Simulation summary

Formula  Symmetry  Functional  Result  expt.
KTl2F7  #65  r²SCAN  calculated lowest direct bandgap 2.75 eV; calculated E_gap with SO coupling 2.72 eV  -
Sr2FeWO6  P-1  HSE06  calculated lowest direct bandgap 2.13 eV; calculated E_gap with SO coupling 2.03 eV  -
Bi2O(PO4)  #15  HSE06  calculated lowest direct bandgap 2.39 eV; calculated E_gap with SO coupling 2.13 eV; calculated E_g^dir (with SOC) 2.16 eV  -
Ti3O5(OH)2 (hydrogen trititanate)  #12  HSE06  calculated lowest direct bandgap 4.83 eV; calculated E_gap with SO coupling 4.78 eV  Ti3O5(OH)2 (layered trititanate, C2/m): band gap 3.65 eV (nanostructure, UV-vis diffuse reflectance)
CsRbCuP  #11  r²SCAN+rVV10  calculated lowest direct bandgap 1.06 eV  -
NiPdAlF6  #15  HSE06  calculated lowest direct bandgap 3.39 eV  -
Mn2CrSbO6  P21/c  HSE06  calculated lowest direct bandgap 3.65 eV; calculated E_gap with SO coupling 3.54 eV  -
Cs2IrO2F4  #12  HSE06  calculated lowest direct bandgap 1.83 eV  -
Ba5In2As6  Pbam  HSE06  calculated lowest direct bandgap 0.58 eV; calculated E_gap with SO coupling 0.56 eV; calculated E_g^dir (with SOC) 0.56 eV  -
CuCo(SO4)2  #14  HSE06  calculated lowest direct bandgap 3.23 eV  -
NaPbVO4  #11  HSE06  calculated lowest direct bandgap 4.92 eV; calculated E_gap with SO coupling 4.37 eV; calculated E_g^dir (with SOC) 4.72 eV  -
Na2YbWO4(PO4)  Ibca  HSE06  calculated lowest direct bandgap 5.00 eV  -
ordered Rb0.5Li0.5GaBr4  #148  r²SCAN+rVV10  calculated lowest direct bandgap 4.07 eV  -
Al2TiO5 (aluminum titanate)  #36  HSE06  calculated lowest direct bandgap 5.11 eV; calculated E_gap with SO coupling 5.03 eV  -
Sn(SCN)2 (tin(II) thiocyanate)  #2  HSE06  calculated lowest direct bandgap 3.25 eV; calculated E_gap with SO coupling 3.14 eV; calculated E_g^dir (with SOC) 3.23 eV  optical gap 3.37 eV (powder, diffuse reflectance)
InTa(PO4)2  #12  HSE06  calculated lowest direct bandgap 3.66 eV; calculated E_gap with SO coupling 3.54 eV; calculated E_g^dir (with SOC) 3.61 eV  -